Calculated properties

MgK2I4 (space group I4/mmm, tetragonal); PET-MAD-S 1.6 (machine-learned potential) (remark: without LO-TO splitting); highest phonon wavenumber at q = 0 (without LO–TO splitting): 185 1/cm
zinc-blende Si0.5Ge0.5 (space group F-43m, cubic); PET-OMAD-S (machine-learned potential); calculated Vickers hardness (empirical relation): 7.013 GPa; polycrystalline longitudinal elastic wave velocity v_l: 5.926 km/s; v_t (polycrystal): 3.432 km/s; Debye temperature Θ_D from the average sound velocity: 409.7 K
GaSrSiH (space group P3m1, trigonal); GW (G₀W₀@PBEsol); calculated E_g (direct): 1.557 eV
TaNbN (space group P3m1); rVV10; V/N: 14.1 Å³ per atom
antiperovskite InSc3B; r²SCAN; bulk resistivity at room temperature: 85.3 μΩ cm
rock-salt LaAs (space group Fm-3m, cubic); SCAN; V/N: 29.6 Å³ per atom [observed: volume 28.72 Å³/atom (diffraction)]
ordered Zn0.5Cd0.5Se (space group P-4m2, tetragonal); PET-OMAD-S (machine-learned potential); v_t (polycrystal): 1.956 km/s; Debye temperature Θ_D from the average sound velocity: 223.0 K
B2 ScIr (space group Pm-3m); LDA; V/N: 15.8 Å³ per atom [observed: volume 16.48 Å³/atom (diffraction)]
ordered Si0.5Ge0.5O2 (space group I4_1md, tetragonal); HSE06+D3(BJ) (remark: doubtful: it includes the strain energy of another functional's geometry); E_mix (ref. GeO2 and SiO2, both P42/mnm): 29.40 meV/atom
CaF2-type Al2Pt; GGA-PBEsol; V/N: 17.0 Å³ per atom [observed: volume 17.20 Å³/atom (diffraction)]
NiCuAl2 (space group P-6m2); LDA; V/N: 12.4 Å³ per atom
chalcopyrite-type LiPN2, uniaxial strain ∥ [100]: +2%, transverse dimensions constant; HSE06@PBE; calculated E_g (direct): 6.018 eV
chalcopyrite AlAgTe2; GGA-PBEsol; V/N: 29.9 Å³ per atom [observed: volume 29.31 Å³/atom (diffraction)]
ordered InP0.75As0.25 (space group I-42m, tetragonal); PET-OMAD-S (machine-learned potential); Hill shear modulus: 30.13 GPa; polycrystalline Young's modulus (Hill): 77.78 GPa; single-crystal elastic constant C11: 87.52 GPa; single-crystal elastic constant C12: 49.20 GPa; single-crystal elastic constant C13: 49.05 GPa; single-crystal elastic constant C33: 87.63 GPa
zinc-blende GaAs (space group F-43m), +1.2% uniaxial strain along [110]; GGA-PBEsol; lowest zone-center optical phonon frequency (negative if imaginary): 259.7 1/cm
ordered Ge0.25Si0.75 (space group P3m1, trigonal); GGA-PBEsol; Hill shear modulus: 58.75 GPa; polycrystalline Young's modulus (Hill): 144.0 GPa; single-crystal elastic constant C11: 176.4 GPa; single-crystal elastic constant C12: 50.22 GPa; single-crystal elastic constant C13: 33.49 GPa